RPBE predicts that ScBa2NbO6 in Amm2, #38 (fixed ScPb2NbO6 cell) has a hole mass (harmonic mean over directions) of 1.792 m_e.
PBE+D3(BJ) gives VSnS4 in P3m1, #156 (biaxially strained by -0.75% in the (0001) plane) a lattice constant a of 3.447 Å, a lattice constant c of 11.46 Å, a density of 4.196 g/cm³, a mean distance to the nearest neighbour of 2.464 Å, a shortest distance from Sn to its first shell of neighbours of 2.523 Å and a longest distance from Sn to its first shell of neighbours of 2.525 Å.
DFT-PBE predicts that HgCdC2O6 in R-3, #148 (biaxially strained by +4.5% in the (0001) plane) has a lattice constant a of 5.295 Å, a lattice constant c of 15.82 Å, a density of 5.616 g/cm³, a mean distance to the nearest neighbour of 1.528 Å, a shortest distance from Hg to its first shell of neighbours of 2.474 Å and a longest distance from Hg to its first shell of neighbours of 2.474 Å.
r²SCAN+D3(BJ) predicts that Mg2AsI in R3m, #160 has a theoretical smallest direct gap of 1.294 eV.
PET-MAD-S 1.6+D3(BJ) (machine-learned potential) predicts that Al4TeSe2S in P3m1, #156 has a volume of 25.4 Å³/atom.
DFT-PBEsol gives Mo6PtAl in Pm-3, #200 (uniaxial strain ∥ [110]: -3%) a volume of 14.9 Å³/atom.
Experiment gives FeCo2Si (Fm-3m) a formation enthalpy of -154 kJ/mol, or -0.398 eV/atom (powder, 298 K, high-temperature direct synthesis calorimetry). DFT-PBEsol gives Heusler FeCo2Si an energy of formation of -0.40 eV/atom.
DFT-r2SCAN predicts that LaYPt4Ga4 in P4mm, #99 (pressure: 16 GPa) (remark: doubtful) has a density of states at the Fermi level of 0.501 states/eV per atom.
When AlAs (F-43m) is measured, the volume is 22.67 Å³/atom (diffraction). SCAN gives aluminum arsenide (AlAs) in R-3m, #166 a volume of 18.1 Å³/atom.
DFT-PBE gives Sr2TiMnO6 in P4/mmm, #123 (P4/mmm chemical order, 33% hetero-pairs) a net moment of 0.30 μB/atom.
HSE06@PBE gives CaHgOS in P6_3mc, #186 (biaxially strained by -0.8% in the (0001) plane) a theoretical band gap of 1.75 eV.
revTPSS gives molybdenum phosphide (MoP) in P6_3/mmc, #194 (remark: doubtful: it includes the strain energy of another functional's geometry) an energy of formation of -0.67 eV/atom.
optB88-vdW predicts that Mg5Zn3O8 in R3m has a theoretical band gap of 2.56 eV.
PET-OMAD-S (machine-learned potential) predicts that LaRu3Si2 in P6/mmm, #191 (+2.4% (0001) biaxial strain, out-of-plane dimension fixed) has an energy relative to the unstrained cell of 21.66 meV/atom and a mean in-plane stress, positive in tension of 8.099 GPa.
GFN1-xTB (tight binding) predicts that GaAl2P3 in P3m1, #156 (biaxially strained by -0.5% in the (11-20) plane) has an energy relative to the unstrained cell of 0.430 meV/atom and a mean in-plane stress, positive in tension of -0.674 GPa.
PBE+D3(BJ) predicts that trigonal tellurium (sheared by +1.5% between the [1-100] and [11-20] axes) has a lowest optical phonon at the zone centre (negative if imaginary) of 79.99 cm⁻¹.
DFT-PBEsol gives Sb2S in Cmce, #64 (pressure: 2 GPa) a density of states within about 0.4 eV of the Fermi level of 0.460 states/eV per atom.
PET-OMAD-S (machine-learned potential) predicts that Cu2PdSn in P2_1/m, #11 (biaxially strained by -0.5% in the (001) plane) has a volume of 14.4 Å³/atom.
PBE+D3(BJ) predicts that Mo3ReS4Se4 in P3m1, #156 has a density of states within about 0.4 eV of the Fermi level of 0.257 states/eV per atom and a largest spin moment on one atom of 0.001 μB.
Experimentally, Si3N4 (amorphous) has an electron mass of 0.5 m_e (film, approximate value). mBJ predicts that β-silicon nitride in P6_3/m, #176 has a mean electron mass of 0.53 m_e.
DFT-PBEsol gives SnGeSi2O8 in Pm, #6 (biaxially strained by -1.5% in the (001) plane) a lattice constant a of 4.296 Å, a lattice constant b of 2.824 Å, a lattice constant c of 9.033 Å, a density of 5.690 g/cm³, a mean distance to the nearest neighbour of 1.831 Å and a shortest distance from Si to its first shell of neighbours of 1.786 Å.
In experiments on NbN (hexagonal epsilon-NbN, P63/mmc), the Poisson's ratio is 0.272 (ceramic, 300 K, ultrasonic interferometry), the longitudinal speed of sound is 8.77 km/s (ceramic, 300 K, ultrasonic interferometry), the transverse speed of sound is 4.91 km/s (ceramic, 300 K, ultrasonic interferometry) and the Debye temperature is 738 K (ceramic, 300 K, from elastic constants, ultrasonic interferometry). DFT-PBEsol gives niobium nitride (NbN) in I4_1md, #109 an elastic constant C33 of 641.8 GPa, an elastic constant C44 of 222.0 GPa, a Poisson's ratio (Hill average) of 0.210, a longitudinal speed of sound in a polycrystal of 9.005 km/s, a transverse speed of sound in a polycrystal of 5.457 km/s and an elastic Debye temperature of 811.2 K.
DFT (LDA) predicts that WReS2Se2 in Pm, #6 has a theoretical band gap of 0.00 eV.
DFT-PBEsol predicts that Ga3BAs3Sb in Cm, #8 has an energy of formation of -0.03 eV/atom.